DFT results

We ran B3LYP on 3R-AgGaO$_2$ and found that its formation energy per atom is -1.3 eV atom⁻¹.
When cubic RuSe$_2$ is calculated with optB86b-vdW, the formation energy per atom is -0.4 eV atom⁻¹. Measurements on RuSe2 (Pa-3) find a formation enthalpy of -0.6056 eV/atom (298.15 K, weighted average of second- and third-law evaluations, selenium vapour pressure).
We ran PET-MAD (a learned potential that was trained on r2SCAN), at its own relaxed structure and not DFT's on C40 TaSi2 in P6422 and found that its formation energy per atom is -0.5 eV atom⁻¹. As measured, it has a formation enthalpy of -119 kJ/mol (298 K).
We ran LAK on zircon-type LuVO$_4$ in I4$_1$/amd and found that its formation energy per atom is -3.3 eV atom⁻¹.
We ran revTPSS on rutile-type IrO$_2$ and found that its formation energy per atom is -0.7 eV atom⁻¹. Experiment gives it a formation enthalpy of -242 kJ/mol (tetragonal).
When K3NaSn3Se8 in P4/nbm is calculated with r2SCAN, the formation energy per atom is -0.9 eV atom⁻¹.
When CrB-type NbB is calculated with vdW-DF-cx, the formation energy per atom is -0.8 eV atom⁻¹.
When PtCu3 in Pm-3m is calculated with PET-OMATPES (a learned potential that was trained on r2SCAN), at its own relaxed structure and not DFT's, the formation energy per atom is -0.2 eV atom⁻¹. As measured, it has a formation enthalpy of -43.2 kJ/mol.
We ran PBE on AuI (gold iodide) in P4$_2$/ncm and found that its formation energy per atom is -0.1 eV atom⁻¹. Experiment gives AuI (P42/ncm) a formation enthalpy of 0 eV/atom (298 K).
When fct FePt is calculated with optB88-vdW, the formation energy per atom is -0.2 eV atom⁻¹. When it is measured, the formation enthalpy is -45.9 kJ/mol, or -0.238 eV per atom (give or take 0.02).
We ran BLYP on rhombohedral Bi2Se3 in R-3m (remark: it relaxed far from the starting structure) and found that its formation energy per atom is -0.4 eV atom⁻¹. Experiment gives it a formation enthalpy of -139.95 kJ/mol, or -0.2901 eV/atom.
When A15 V$_3$Si in Pm$\bar{3}$n is calculated with BLYP, the formation energy per atom is -0.3 eV atom⁻¹. Experiment gives V3Si (Pm-3n) a formation enthalpy of -150.62 kJ/mol, or -0.39028 eV/atom (298 K).
When hexagonal Mn$_5$Si$_3$ in P6$_3$/mcm is calculated with AM05, the formation energy per atom is -0.5 eV atom⁻¹. In experiments on it, the formation enthalpy is -200.9 kJ/mol (298 K).
We ran HSE06 on orthorhombic α-CuSCN and found that its formation energy per atom is 0.1 eV atom⁻¹.
We ran HSE06 on omeiite (OsAs$_2$) and found that its formation energy per atom is -0.4 eV atom⁻¹.
When Sn2Ta2O7 in Fd-3m is calculated with LDA, the formation energy per atom is -2.5 eV atom⁻¹.
When Mn$_2$Al$_3$Si$_3$O$_{11}$(OH)$_3$ in P2$_1$/m is calculated with HSEsol, the formation energy per atom is -2.6 eV atom⁻¹.
When chalcopyrite AgFeSe2 in I-42d is calculated with RPBE, the formation energy per atom is -0.2 eV atom⁻¹.
We ran rev-vdW-DF2 on 2-MnP$_4$ and found that its formation energy per atom is -0.4 eV atom⁻¹.
We ran PBE+D3 on Na2CdSnS4 in C2 and found that its formation energy per atom is -0.8 eV atom⁻¹.
When B3 AlAs is calculated with HSE06, the formation energy per atom is -0.6 eV atom⁻¹. As measured, it has a formation enthalpy of -116.32 kJ/mol (298.15 K).
We ran revPBE+D3 on BaLa2In2Se7 in Pbam and found that its formation energy per atom is -1.5 eV atom⁻¹.
We ran PBE on Na$_3$VB$_6$O$_{13}$ in P2$_1$2$_1$2$_1$ (remark: it relaxed far from the starting structure) and found that its formation energy per atom is -2.4 eV atom⁻¹.
We ran rev-vdW-DF2 on anatase TiO$_2$ and found that its formation energy per atom is -3.2 eV atom⁻¹. Experimentally, it has a formation enthalpy of -939.7 kJ/mol, or -3.246 eV/atom (anatase, 298 K).